{"compound": "cubic Cu3 S4 Sb1", "space_group": "P-43m, #215", "system": "+1.2% uniaxial strain along [111]", "method": "PET-OMat-S (machine-learned potential)", "cell volume per atom [Å³ per atom]": 20.0, "measured": "unstrained Cu3 S4 Sb1 (I-42m): volume = 19.49 Å³/atom (diffraction)"}
{"compound": "V5Cu", "space_group": "Cmmm", "method": "HISS", "lowest Γ-point phonon frequency excluding acoustic modes (imaginary reported as negative) [1/cm]": 73.69}
{"compound": "tetragonal Bi1 Ca2 Rb2 Sb1", "space_group": "P4mm, #99", "method": "r²SCAN", "remark": "doubtful", "m_h* (harmonic average over directions) [mₑ]": 2.632}
{"compound": "monoclinic As3 Ba4 P1 Zn2", "space_group": "Cm, #8", "method": "HSE06", "calculated bandgap energy [eV]": 1.23}
{"compound": "monoclinic As2 Ca2 Cd1 Mg1 Sb2 Sr2", "space_group": "Cm, #8", "method": "r²SCAN", "remark": "doubtful", "average electron effective mass [mₑ]": 0.18}
{"compound": "TiCu4Al3", "space_group": "P4/mmm", "method": "LDA", "electronic density of states near the Fermi level (within about 0.2 eV) [states/eV per atom]": 0.336}
{"compound": "tetragonal Ag1 Al1 S4 Sn1", "space_group": "I-4, #82", "method": "PBEsol", "polycrystalline shear modulus in the Voigt-Reuss-Hill approximation [GPa]": 17.06, "Hill-averaged Young's modulus [GPa]": 43.94, "single-crystal elastic constant C11 [GPa]": 48.75, "single-crystal elastic constant C12 [GPa]": 21.26, "single-crystal elastic constant C13 [GPa]": 30.66}
{"compound": "LuGeS", "space_group": "P4/nmm", "method": "PET-MAD-S 1.6 (machine-learned potential)", "E_f [eV atom⁻¹]": -1.48}
{"compound": "NbV2", "space_group": "Fd-3m", "method": "r²SCAN+rVV10", "electronic density of states near the Fermi level (within about 0.2 eV) [states/eV per atom]": 1.496}
{"compound": "L12 PtNi3", "method": "LDA", "cell volume per atom [Å³ per atom]": 11.3}
{"compound": "TlSe-type InGaTe2", "space_group": "I4/mcm, #140", "system": "+2% biaxial strain in the (110) plane", "method": "LDA", "calculated bandgap energy [eV]": 0.00}
{"compound": "NaS", "space_group": "R3m", "method": "HSE06", "cell volume per atom [Å³ per atom]": 22.8, "measured": "NaS (R-3m): volume = 26.23 Å³/atom (diffraction)"}
{"compound": "orthorhombic Ba2 Na1 Sr1", "space_group": "Pmmm, #47", "method": "PBEsol", "bulk modulus K [GPa]": 9}
{"compound": "orthorhombic Mo2 Sb1 Sn3", "space_group": "Fmm2, #42", "method": "PBEsol+SOC", "remark": "doubtful: it includes the strain energy of another functional's geometry", "E_f [eV atom⁻¹]": -0.06}
{"compound": "TaFeIrZn", "space_group": "F-43m", "method": "PBEsol+SOC", "electronic density of states near the Fermi level (within about 0.2 eV) [states/eV per atom]": 0.230}
{"compound": "CaAl2B2O7", "space_group": "R32", "method": "r²SCAN", "remark": "doubtful", "m_h* (harmonic average over directions) [mₑ]": 4.307}
{"compound": "hexagonal Al1 Ta2", "space_group": "P63/mmc, #194", "method": "HSE06", "calculated bandgap energy [eV]": 0.00, "measured": "Al1 Ta2 (P42/mnm): band gap = 0 eV (metallic, no gap)"}
{"compound": "cubic H1 N1 Ti1", "space_group": "F-43m, #216", "method": "LDA", "remark": "doubtful: the cell's symmetry or starting geometry may have kept it from a lower structure", "lowest Γ-point phonon frequency excluding acoustic modes (imaginary reported as negative) [1/cm]": -213.3}
{"compound": "orthorhombic C2 Ta1 Ti1", "space_group": "Pmmn, #59", "method": "r²SCAN", "λ_ep": 0.520, "electron mean free path at 300 K [nm]": 6.361}
{"compound": "monoclinic Ge3 Mo1 Si1 W1", "space_group": "Cm, #8", "method": "HSEsol", "remark": "without LO-TO splitting", "highest phonon wavenumber at q = 0 (without LO–TO splitting) [1/cm]": 371}
{"compound": "NiO", "space_group": "R-3m", "method": "BLYP", "E_f [eV atom⁻¹]": -0.78, "measured": "formation enthalpy = -239.7 kJ/mol (powder, 298 K, experimental value from Kubaschewski's thermochemical tables)"}
{"compound": "orthorhombic O2 Si1", "space_group": "Ibam, #72", "system": "-1.2% biaxial strain in the (010) plane", "method": "r²SCAN", "remark": "without LO-TO splitting", "highest phonon wavenumber at q = 0 (without LO–TO splitting) [1/cm]": 1237, "measured": "unstrained O2 Si1 (rutile (stishovite), P42/mnm): highest zone-centre phonon = 967 cm⁻¹ (Raman scattering)"}
{"compound": "rhombohedral Gd1 Na1 Se2", "space_group": "R-3m, #166", "method": "HSE06", "calculated bandgap energy [eV]": 2.39}
{"compound": "tetragonal Ge1 Ni2 Pd1 Pt1 Si1", "space_group": "P4mm, #99", "system": "-2.4% uniaxial strain along [110], other dimensions held", "method": "r²SCAN", "lowest Γ-point phonon frequency excluding acoustic modes (imaginary reported as negative) [1/cm]": 92.33}